Task: estimate the r²SCAN result for NbPO5 [Cc, No. 9] (remark: doubtful: it includes the strain energy of another functional's geometry).
Answer: formation energy from the elements -2.40 eV per atom

Task: estimate the RPBE result for KLaHf2O6 [Pmm2, No. 25] (remark: doubtful: it includes the strain energy of another functional's geometry).
Answer: formation energy from the elements -3.02 eV per atom

Q: What does RPBE give for HfRuN2 [P3m1, No. 156] (remark: doubtful: the cells may differ in a second way, such as a distortion that only some of them made, so their differences needn't come from the stated change)?
A: The formation energy from the elements is -0.22 eV per atom.

Task: estimate the DFT-LDA result for Bi3Fe2AlO9 [Cmmm, No. 65] (remark: doubtful: it includes the strain energy of another functional's geometry).
Answer: formation energy from the elements -1.58 eV per atom

Q: What does SevenNet-l3i5 (machine-learned potential) give for LuY [P-6m2, No. 187]?
A: The formation energy from the elements is 0.01 eV per atom.

Task: estimate the r²SCAN result for Al6Sb5Bi [P-4m2, No. 115].
Answer: formation energy from the elements -0.22 eV per atom

Q: What does MACE-MPA-0 (machine-learned potential) give for YTaO4 [C2/m, No. 12]?
A: The formation energy from the elements is -3.37 eV per atom.
In the lab, YTaO4 (M' monoclinic, P2/c) shows a formation enthalpy of -2067 kJ/mol (powder, 298 K, oxide melt solution calorimetry with literature oxide enthalpies).

Task: estimate the GGA-PBEsol result for Pb2CoZnS4 [P4/mmm, No. 123].
Answer: formation energy from the elements -0.23 eV per atom

Task: estimate the SevenNet-l3i5 (machine-learned potential) result for SnSi3O8 [C2].
Answer: formation energy from the elements -2.41 eV per atom

Q: What does GGA-PBEsol give for Mo2Cu [P-3m1]?
A: The formation energy from the elements is 0.38 eV per atom.

Task: estimate the PBE+U result for MgLa2CrO6 [P-1].
Answer: formation energy from the elements -3.23 eV per atom

Q: What does MACE-MPA-0 (machine-learned potential) give for La2CdSnO6 [P4/mmm, No. 123]?
A: The formation energy from the elements is -2.24 eV per atom.

Task: estimate the MACE-MPA-0 (machine-learned potential) result for Ge2SbAlSe5 [P3m1, No. 156] (remark: doubtful: it includes the strain energy of another functional's geometry).
Answer: formation energy from the elements -0.36 eV per atom

Task: estimate the AM05 result for Al3PAs2 [P3m1] (remark: doubtful: it includes the strain energy of another functional's geometry).
Answer: formation energy from the elements -0.45 eV per atom

Q: What does GGA-PBEsol give for SrPbRu2O6 [I-42m, No. 121]?
A: The formation energy from the elements is -1.46 eV per atom.

Task: estimate the DFT-LDA result for P2TeO8 [Pnnm, No. 58] (starting from the P21/c structure) (remark: doubtful: it includes the strain energy of another functional's geometry).
Answer: formation energy from the elements -1.82 eV per atom